Calculated properties

With MACE-MPA-0 (machine-learned potential), we obtain for Dy1 Ni1 Si2 (Cmcm, orthorhombic) (remark: not the ground state) a cell volume per atom of 16.3 Å^3/atom.
With MACE-MPA-0 (machine-learned potential), we obtain for La1 O3 Ti1 (C2/m, monoclinic) a cell volume per atom of 15.3 Å^3/atom. In the lab, La1 O3 Ti1 (Pm-3m) shows a volume of 12.05 Å³/atom (diffraction).
With PET-OMat-S (machine-learned potential), we obtain for Cu1 Pt1 Sc1 Sn1 (F-43m, cubic) a cell volume per atom of 17.3 Å^3/atom.
Calculations on Ga1 Li1 S1 Se1 (Cc, monoclinic) with r²SCAN yield a cell volume per atom of 21.6 Å^3/atom.
Calculations on Al2 Cu4 Y1 (I4/mmm, tetragonal) with r²SCAN yield a cell volume per atom of 14.7 Å^3/atom.
Calculations on Mo2 V7 W2 (C2/m, monoclinic) with PET-OMAD-S (machine-learned potential) yield a cell volume per atom of 13.9 Å^3/atom.
With r2SCAN+SOC, we obtain for Ca1 La2 P1 (R-3m, rhombohedral) a cell volume per atom of 37.7 Å^3/atom.
Calculations on Pd1 Pt4 Zn5 (P4/mmm, tetragonal) with r²SCAN yield a cell volume per atom of 14.1 Å^3/atom.
Calculations on In2 Se6 Ta3 (R32, rhombohedral) with GGA-PBEsol yield a cell volume per atom of 22.9 Å^3/atom.
Calculations on Fe4 Ga1 V2 W1 (Pmmm, orthorhombic) with GGA-PBEsol yield a cell volume per atom of 11.9 Å^3/atom.
With GGA-PBEsol, we obtain for Ag3 Ir1 Y4 (P4/mmm, tetragonal) a cell volume per atom of 22.0 Å^3/atom.
With GGA-PBEsol, we obtain for Be1 Mg1 Te4 Zn2 (P3m1, trigonal) a cell volume per atom of 27.7 Å^3/atom.
With r²SCAN, we obtain for K2NaNbSe4 (I-42m) a cell volume per atom of 30.0 Å^3/atom.
With PBEsol+D3, we obtain for Cd2 Cs1 Li2 Rb1 Te4 (C222, orthorhombic) a cell volume per atom of 31.2 Å^3/atom.
With MACE-MPA-0 (machine-learned potential), we obtain for Cu2 Ni1 O3 (Pmmn, orthorhombic) (remark: not the ground state) a cell volume per atom of 10.2 Å^3/atom.
With GGA-PBEsol, we obtain for ordered CdTe0.25Se0.75 (P-43m, cubic) a cell volume per atom of 29.4 Å^3/atom.
Calculations on Co4 Nb3 Si4 Ti1 (Pm, monoclinic) with r²SCAN yield a cell volume per atom of 14.9 Å^3/atom.
With DFT-LDA, we obtain for Rb1 S2 Sc1 (R-3m, rhombohedral) a cell volume per atom of 22.6 Å^3/atom. Experiment gives it a volume of 23.98 Å³/atom (293 K, diffraction).
Calculations on Ag1 Cu2 Ga1 Te4 (Amm2, orthorhombic) with HSE yield a cell volume per atom of 27.8 Å^3/atom.
Calculations on F6 Sr1 Ti1 (R-3m, rhombohedral) with GGA-PBEsol yield a cell volume per atom of 12.9 Å^3/atom.
Calculations on Au2 Pd2 V1 (I4/mmm, tetragonal) with r2SCAN+SOC yield a cell volume per atom of 15.5 Å^3/atom.
Calculations on Ag5 Au6 Cu1 (Immm, orthorhombic) with GGA-PBEsol yield a cell volume per atom of 16.4 Å^3/atom.
Calculations on Ir1 La6 O14 Rh1 (C2/m, monoclinic) with MACE-MPA-0 (machine-learned potential) yield a cell volume per atom of 14.6 Å^3/atom.
Calculations on As1 Cd2 Fr4 Sb3 Zn2 (Imm2, orthorhombic) with r²SCAN yield a cell volume per atom of 38.9 Å^3/atom.
Calculations on Rh5 Sc1 Ti4 (P4/mmm, tetragonal) with GGA-PBEsol yield a cell volume per atom of 14.8 Å^3/atom.
Calculations on Te4 V1 Zr1 (P2/m, monoclinic) with rVV10 yield a cell volume per atom of 28.9 Å^3/atom.
With PET-MAD-S 1.6 (machine-learned potential), we obtain for As4 Mo1 Nb2 Ta1 (P1, triclinic) a cell volume per atom of 17.2 Å^3/atom.
With HSE, we obtain for TaAsO5 (P4/n) a cell volume per atom of 12.6 Å^3/atom.
With MACE-MPA-0 (machine-learned potential), we obtain for Al1 Ca1 Pt1 Sr1 (R3m, rhombohedral) a cell volume per atom of 31.4 Å^3/atom.
With r²SCAN, we obtain for Al1 Ba2 Li1 S4 (P2_1/m, monoclinic) a cell volume per atom of 25.0 Å^3/atom.
With r²SCAN, we obtain for Mn (Pm-3n) a cell volume per atom of 10.5 Å^3/atom. Experiment gives Mn (I-43m) a volume of 12.21 Å³/atom (298 K, diffraction).
With r²SCAN, we obtain for Ag2 Ge1 Te3 (Cmc2_1, orthorhombic) a cell volume per atom of 31.3 Å^3/atom.